1. Ba2SrCaP2O in Cmcm: DFT-r2SCAN theoretical E_gap 0.89 eV
2. C3H20N4O10 in Fmm2: HSE06+D3(BJ) theoretical E_gap 6.56 eV
3. AuCl3 in P2_1/c, under biaxial strain of +0.5% in the (001) plane: mTASK theoretical E_gap 2.11 eV
4. C15 TaCo2 in Fd-3m: DFT-r2SCAN theoretical E_gap 0.00 eV
5. Fe2PdNi5 in Pmmm: DFT (LDA) theoretical E_gap 0.00 eV
6. Hf2VS6 in R-3, at 1 GPa: rev-vdW-DF2 theoretical E_gap 0.00 eV
7. In2BAl2P5 in I-4m2: evGW@r2SCAN theoretical E_gap 1.62 eV
8. K2Na2CuPdS4 in Cm: r2SCAN+D3(BJ) theoretical E_gap 0.00 eV
9. C4N5Se3 in P-1, under biaxial strain of +1% in the (001) plane: HSE06+D3(BJ) theoretical E_gap 0.00 eV
10. Al2SnGeO7 in Cm: r2SCANh theoretical E_gap 4.34 eV
11. Li5NBr2 in Immm, under biaxial strain of -1.5% in the (001) plane: DFT-r2SCAN theoretical E_gap 2.88 eV
12. orthorhombic CdTiO3 in Pnma: DFT-PBEsol theoretical E_gap 2.19 eV; vs lab value: band gap = 2.8 eV (powder, diffuse reflectance)
13. C8H4N2S2 in P2_1/c, P = 6 GPa: rVV10 theoretical E_gap 2.35 eV
14. C24H15PF6O8S8 in P-1: HISS+SOC theoretical E_gap 0.21 eV
15. CdSn5Te6 in C2/m: SCAN theoretical E_gap 0.00 eV
16. beta-Sn: DFT-HSE06 theoretical E_gap 0.00 eV; vs lab value: band gap = 0 eV (a metal, no gap)
17. Pt3PdSe8 in R-3m: r2SCAN-L theoretical E_gap 0.00 eV
18. TaRhNi4 in F-43m: DFT-HSE06 theoretical E_gap 0.00 eV
19. MgZnHg2Te4 in I-42m, under biaxial strain of +2% in the (001) plane: TPSSh theoretical E_gap 1.03 eV
20. Mn2Ge in P-62m: DFT-r2SCAN theoretical E_gap 0.00 eV
21. Ge5Se2I6 in C2/m: rev-vdW-DF2 theoretical E_gap 1.09 eV
22. NbW3S7Se in P3m1, P = 4 GPa: rev-vdW-DF2 theoretical E_gap 0.00 eV
23. Pb2SeTe in R-3m: HSE12 theoretical E_gap 1.14 eV; vs lab value: PbSe0.5Te0.5 (alloy, Fm-3m): band gap = 0.3 eV (300 K, optical gap)
24. Ba2SnTiO6 in P4/mmm, Pmm2 starting configuration: WC theoretical E_gap 2.12 eV